{"formula": "LiSr3IrO6", "sg": "R-3c", "xc": "vdW-DF-cx", "average DOS within approximately ±0.4 eV of the Fermi level [states/eV per atom]": 0.414, "spin polarization around the Fermi energy [%]": -43.56, "largest local spin magnetic moment μ_spin [Bohr magnetons]": 1.030}
{"formula": "AuAlS2", "sg": "P2/c", "case": "(010) surface, 14.1 Å film", "xc": "HSE03", "calculated band gap [eV]": 2.18}
{"formula": "Ba3SiO", "sg": "I4/mcm", "xc": "LDA", "remark": "doubtful: the gap is so narrow that the bands may be crossed or inverted", "calculated band gap [eV]": 0.06, "measured": "Ba3SiO (orthorhombic inverse perovskite, Pnma): band gap = 0.62 eV (ceramic, 300 K, diffuse reflectance)"}
{"formula": "Mg3Si2", "sg": "P4/mbm", "case": "neutral magnesium-site vacancy (4-fold site), 40-atom cell", "xc": "r2SCAN", "average DOS within approximately ±0.4 eV of the Fermi level [states/eV per atom]": 0.251}
{"formula": "Mg3GeSi4N8", "sg": "C2", "case": "neutral Si vacancy (site 2 of 3), 32-atom cell, from the pure elements", "xc": "PBEsol", "defect formation enthalpy ΔHf [eV]": 5.28}
{"formula": "PdZrMoSe6", "sg": "Cm", "case": "neutral selenium-site vacancy (site 4 of 6), 27-atom cell, from the pure elements", "xc": "OFR2", "remark": "doubtful: it includes the strain energy of another functional's geometry", "defect formation enthalpy ΔHf [eV]": 1.08}
{"formula": "CdO", "sg": "Pm-3n", "case": "neutral oxygen-site vacancy, 24-atom cell, Cd-rich", "xc": "r2SCAN", "defect formation enthalpy ΔHf [eV]": 0.56}
{"formula": "ordered Sr0.5Ca0.5Al2O4", "sg": "Imm2", "case": "nitrogen-on-oxygen substitution (site 1 of 3), 1 in 24", "xc": "HSE06", "remark": "doubtful: it includes the strain energy of another functional's geometry", "energy of substitution [eV]": 5.48}
{"formula": "HfNiRu5Zn", "sg": "Amm2", "xc": "PBEsol", "polycrystalline P-wave velocity [km s⁻¹]": 5.317, "isotropic aggregate VS [km s⁻¹]": 2.498, "ΘD (elastic) [K]": 348.7}
{"formula": "AgGa6", "sg": "P4/mmm", "case": "neutral gallium-site vacancy (8-fold site), 28-atom cell", "xc": "PBEsol", "average DOS within approximately ±0.4 eV of the Fermi level [states/eV per atom]": 0.385}
{"formula": "HfZnAl2", "sg": "P4/mmm", "xc": "LDA", "average DOS within approximately ±0.4 eV of the Fermi level [states/eV per atom]": 0.263}
{"formula": "ordered In0.75Ga0.25As0.5Sb0.5", "sg": "Pmm2", "case": "lead-on-indium substitution (site 2 of 2), 1 in 12", "xc": "N12", "remark": "doubtful: it includes the strain energy of another functional's geometry", "energy of substitution [eV]": 0.94}